Task: estimate the PBEsol0 result for trigonal ZnMgSSe (P3m1, #156) (under uniaxial strain of +1.6% in the [0001] direction).
Answer: calculated minimum direct band gap 3.570 eV

Task: estimate the PET-OMat-S (machine-learned potential) result for orthorhombic ZnCuGd (Imm2, #44).
Answer: formation energy from the elements -0.33 eV atom⁻¹

Task: estimate the PBE+D3(BJ) result for W3ZrSe8 (Pmm2) (+0.5% uniaxial strain along [001]).
Answer: cell parameter a 3.346 angstrom, lattice parameter b 12.68 angstrom, unit cell dimension c 5.874 angstrom, theoretical density 8.489 g/cm3, average nearest-neighbor distance 2.556 angstrom and shortest center-to-vertex distance in the Se coordination polyhedron 2.544 angstrom

Task: estimate the r²SCAN+D3(BJ)+SOC result for cubic InAgCs<sub>2</sub>Cl<sub>6</sub> (Fm-3m, #225) (cell parameters taken from Cs<sub>2</sub>AgInBr<sub>6</sub>).
Answer: electron band mass 0.31 mₑ

Q: What does MACE-MPA-0+D3(BJ) (machine-learned potential) give for TiSn2S5Se (P3m1) (+0.75% uniaxial strain along [0001])?
A: The volume is 21.9 Å³/atom.

As measured, SiC (R3m) has a volume of 10.36 Å³/atom (diffraction).
Q: What does GGA-PBEsol give for 4H-SiC (P6<sub>3</sub>mc, #186) (initial structure: P63mc, variant 2)?
A: The volume is 10.3 Å³/atom.

Task: estimate the PW91 result for rhombohedral MnBO<sub>3</sub> (R-3c, #167).
Answer: magnetic moment per atom 0.80 Bohr magnetons per atom

Q: What does GGA-PBEsol give for tetragonal Ti<sub>2</sub>SrBaO<sub>6</sub> (P4/mmm, #123) (P4/mmm configuration, 33% heteroatomic pairs)?
A: The total energy with respect to the Fm-3m-ordered phase is -6.918 meV atom⁻¹.

Q: What does GGA-PBE give for a sheet of SnHgSeTe (+2.25% biaxial strain in its plane) (remark: doubtful)?
A: The ionization energy is 4.95 eV.

Task: estimate the RPBE result for MgZn3O4 (P3m1) (-3.6% biaxial strain in the (0001) plane) (remark: doubtful: the differences between the cells may be largely numerical noise or rounding).
Answer: electron band mass 0.25 mₑ

Task: estimate the GGA-PBEsol result for tetragonal Zn<sub>2</sub>CdS<sub>2</sub>Se (I-4m2, #119) (uniaxial ε_[100] = +2%, ε<sub>⊥</sub> = 0).
Answer: average nearest-neighbor distance 2.403 angstrom, shortest center-to-vertex distance in the Zn coordination polyhedron 2.355 angstrom and longest Zn bond length in the first coordination shell 2.455 angstrom

Q: What does GGA-PBE give for hexagonal Y<sub>2</sub>MgC<sub>2</sub> (P-6m2, #187)?
A: The formation energy from the elements is 0.16 eV atom⁻¹.

Q: What does MS2 give for BiAlO3 (P4mm) (remark: doubtful: it includes the strain energy of another functional's geometry)?
A: The formation energy from the elements is -2.11 eV atom⁻¹.

Task: estimate the SevenNet-l3i5 (machine-learned potential) result for tetragonal HfZrO<sub>4</sub> (P4/mmm, #123).
Answer: volume 11.1 Å³/atom

In experiments on ZnTe (F-43m), the bulk modulus is 51 GPa.
Task: estimate the SevenNet-l3i5 (machine-learned potential) result for wurtzite ZnTe.
Answer: B<sub>0</sub> 44 GPa

Task: estimate the LDA result for orthorhombic Fe<sub>2</sub>LiNaF<sub>6</sub> (Amm2, #38) (under uniaxial strain of +1% in the [001] direction).
Answer: highest spin magnetic moment among all atomic sites 3.638 Bohr magnetons

Task: estimate the GGA-PBEsol result for rhombohedral In<sub>2</sub>Sc<sub>2</sub>YN<sub>5</sub> (R3m, #160) (R3m configuration, 25% heteroatomic pairs).
Answer: ΔE relative to the R-3m ordered structure (0% unlike pairs) 8.930 meV atom⁻¹

Task: estimate the GGA-PBE result for Ca2CoGe3 (P6/mmm).
Answer: magnetic moment per atom 0.22 Bohr magnetons per atom

Q: What does PBE+D3(BJ) give for chalcopyrite CdSiAs2 (I-42d) (+4.5% biaxial strain in the (001) plane)?
A: The strain energy is 21.14 meV atom⁻¹ and the average in-plane normal stress (+ tensile, − compressive) is 2.949 GPa.

In experiments on unstrained Fe0.5Ni0.5 (alloy, Fm-3m), the saturation moment per atom is 1.69 μB (experimental value quoted from Swartzendruber et al.).
Q: What does TPSS give for L10 FeNi (under uniaxial strain of +0.5% in the [100] direction)?
A: The magnetic moment per atom is 1.60 Bohr magnetons per atom.

Task: estimate the GGA-PBE result for Fe2PBi (P-6m2) (remark: doubtful).
Answer: cell parameter a 3.309 angstrom, shortest center-to-vertex distance in the Bi coordination polyhedron 2.816 angstrom and longest Bi bond length in the first coordination shell 2.816 angstrom

Task: estimate the LDA result for monoclinic MoTiHf<sub>2</sub>Si<sub>2</sub> (P2<sub>1</sub>/m, #11).
Answer: magnetic moment per atom 0.00 Bohr magnetons per atom

Q: What does GFN1-xTB (tight binding) give for tetragonal GeSi<sub>4</sub>C<sub>5</sub> (I-4m2, #119) (under uniaxial strain of +1.2% in the [110] direction)?
A: The volume is 11.5 Å³/atom.

Q: What does LDA give for Ti2N2ClBr (Pmm2) (+1.5% biaxial strain in the (001) plane)?
A: The lowest zone-centre optic mode frequency (negative when imaginary) is 81.87 1/cm.